[LDA] SnGeO₄ in Cmmm: theoretical smallest direct gap = 0.924 eV
[PBEsol] Mg₄TeO₇ in F4̄3m, (001)-plane biaxial strain: -3.6% (remark: doubtful): hole mass (harmonic mean over directions) = 1.854 m_e
[r2SCAN] KCoF₃ in P4/mmm, under uniaxial strain of -3% in the [100] direction (remark: doubtful: the cells may be in different spin or electronic states, so their differences needn't come from the stated change): largest spin moment on one atom = 2.672 μB [observed: unstrained KCoF3 (P4/mmm): ordered moment = 3.33 μB (powder, for Co, neutron diffraction)]
[PBE] IrCo₅ in Amm2: net magnetic moment = 1.4 μB per atom
[optB86b-vdW] BaSrRu₂O₆ in P4/mmm, under uniaxial strain of +2% in the [110] direction: net magnetic moment = 0.4 μB per atom
[PBE+U] K₂NaMn₂F₇ in I4/mmm: largest spin moment on one atom = 4.650 μB
[r2SCAN] KCrS2 in R-3m, no spin: volume = 19 Å³ per atom [observed: KCrS2 (R-3m): volume = 19.99 Å³/atom (diffraction)]
[PBEsol] Cd₅S₂SeTe₂ in R3m, under uniaxial strain of -2.25% in the [0001] direction: energy relative to the unstrained cell = 2.666 meV/atom, uniaxial stress, positive in tension = -1.287 GPa
[HSE06@PBE] GePb₂O₆ in C222: theoretical band gap = 2.2 eV
[PBE] Ti4NiCu3Al4 in Pm, +1.5% biaxial strain in the (001) plane, other dimensions held: mean distance to the nearest neighbour = 2.574 Å, shortest distance from Cu to its first shell of neighbours = 2.426 Å, longest distance from Cu to its first shell of neighbours = 2.944 Å
[PBEsol] FeCo₂PtB₄ in Pm: mean distance from the Pt site to its 7 nearest neighbours = 2.255 Å
[PBE] ZrTiO4 in P-4m2: volume = 11 Å³ per atom
[PET-MAD-S 1.6 (machine-learned potential)] SnO2 in P42/nmc (remark: doubtful: the cell is unstable against strain in DFT): elastic constant C11 = 286.1 GPa, elastic constant C12 = 278.5 GPa, elastic constant C13 = 78.31 GPa, elastic constant C33 = 213.0 GPa, elastic constant C44 = -39.32 GPa
[r2SCAN] InGaS3 in R3c, +3% biaxial strain in the (0001) plane, other dimensions held: theoretical smallest direct gap = 0.629 eV [observed: unstrained InGaS3 (P61): band gap = 2.73 eV (imaging spectroscopic ellipsometry)]
[HSE06@PBE] 2H-SnS₂, (0001)-plane biaxial strain: -0.8%: theoretical smallest direct gap = 2.700 eV [observed: unstrained SnS2 (CdI2 type (C6), P-3m1): smallest direct gap = 2.88 eV (direct transition, optical absorption)]
[PBEsol] Nb4Pd3P8 in P-4m2, at 3 GPa: density of states within about 0.4 eV of the Fermi level = 0.412 states/eV per atom
[SevenNet-0 (machine-learned potential)] PtPdSi2 in Pmc21, +2.4% biaxial strain in the (010) plane: energy relative to the unstrained cell = 5.752 meV/atom, mean in-plane stress, positive in tension = 2.447 GPa
[PBE] Al₂NP in P3m1 (remark: doubtful: differences from other cells or methods may come from unequal k-meshes, smearings or other settings): shear modulus (Hill average) = 56.12 GPa, Young's modulus (Hill average) = 144.1 GPa, elastic constant C11 = 177.9 GPa, elastic constant C12 = 77.37 GPa, elastic constant C13 = 62.47 GPa, elastic constant C33 = 245.9 GPa
[PBEsol] Hg₄SSe₂Te in P3m1, constrained to the Cd₄SSe₂Te lattice: mean distance to the nearest neighbour = 2.630 Å, mean distance from the Hg site to its 4 nearest neighbours = 2.657 Å
[PBE] Sr₂PbNbO₆ in P4/mmm: volume = 15 Å³ per atom
[PBE] CoNi₃Ge₂Si₂ in Pm, constrained to the PdNi₃Ge₂Si₂ lattice: density of states within about 0.2 eV of the Fermi level = 0.320 states/eV per atom
[PBEsol] CoBrCl, isolated sheet (remark: without LO-TO splitting): highest zone-center phonon frequency = 252 cm⁻¹
[r2SCAN] BeTeO4 in I-4: volume = 15 Å³ per atom
[AM05] Na2CuBr3 in P-3m1: hole mass (harmonic mean over directions) = 1.917 m_e
[HSE06@PBE] Sb3GaSe2Te4, sheet: ionization potential = 5.1 eV
[PET-OMat-S (machine-learned potential)] PdMn2 in P-3m1 (remark: not the ground state; without LO-TO splitting): highest zone-center phonon frequency = 249 cm⁻¹
[r2SCAN] Ba₂SrTi₃O₉ in Cmmm, at a pressure of 12 GPa: volume = 12 Å³ per atom
[PBEsol] FeCuB₈ in C2/m: density of states within about 0.2 eV of the Fermi level = 0.214 states/eV per atom
[vdW-DF-cx] GaAlB₂N₄ in Amm2, under uniaxial strain of -1% in the [100] direction: mean electron effective mass = 0.48 electron masses
[SevenNet-l3i5 (machine-learned potential)] Cu₃Si₄O₁₂ in Im3̄ (remark: without LO-TO splitting): highest zone-center phonon frequency = 780 cm⁻¹
[MACE-MPA-0 (machine-learned potential)] MnTe in P63/mmc, +2% biaxial strain in the (11-20) plane: energy relative to the unstrained cell = 2.977 meV/atom, mean in-plane stress, positive in tension = 1.002 GPa
[GFN1-xTB (tight binding)] InGa₅As₅Sb in P3m1: shear modulus (Hill average) = 24.77 GPa, Young's modulus (Hill average) = 65.12 GPa, elastic constant C11 = 92.11 GPa, elastic constant C12 = 44.45 GPa, elastic constant C13 = 33.00 GPa, elastic constant C33 = 122.7 GPa